Mg3As2 (Pn-3m): theory against experiment

Volume
- calculated, SCAN: 23.18 Å³/atom
- calculated, MACE-MPA-0 (machine-learned potential): 24.45 Å³/atom
- calculated, PBEsol: 23.4 Å³/atom
- calculated, SevenNet-0 (machine-learned potential): 24.08 Å³/atom
- calculated, PET-OMat-S (machine-learned potential): 24.07 Å³/atom
- calculated, PBE: 24.07 Å³/atom
- calculated, PBEsol+D3(BJ): 22.55 Å³/atom
- calculated, LDA: 23.09 Å³/atom
- calculated, PW91: 23.95 Å³/atom
- calculated, PBE+D3: 23.07 Å³/atom
- calculated, PET-OMat-S+D3(BJ) (machine-learned potential): 22.99 Å³/atom
- calculated, r2SCAN+D3(BJ): 22.97 Å³/atom
- calculated, r2SCAN: 23.41 Å³/atom
- calculated, MACE-MPA-0+D3(BJ) (machine-learned potential): 23.41 Å³/atom
- measured: 22.70 Å³/atom (diffraction)

Lattice constant a
- calculated, r2SCAN: 6.163 Å
- calculated, PBE: 6.215 Å
- calculated, PBEsol: 6.163 Å
- measured: 6.1 Å (diffraction)